Calculated properties

At the DFT (r2SCAN) level, GdPb3 [Pm-3m] shows a formation enthalpy of -0.38 eV/atom. As measured, it has a formation enthalpy of -180 kJ/mol (powder, direct calorimetry).
According to hybrid DFT (HSE06), Y6Bi17CoO36 [P1] has a theoretical minimum direct band gap of 2.46 eV.
At the DFT (r2SCAN) level, the (21-31) surface of Li4Pd3Ga [R-3m] shows an E_surf of 1.00 J/m2.
According to hybrid DFT (HSE06), SrBi2O6 [P-31m] has a theoretical VBM–CBM gap of 2.77 eV. Measurements on it find an optical gap of 1.93 eV (diffuse reflectance).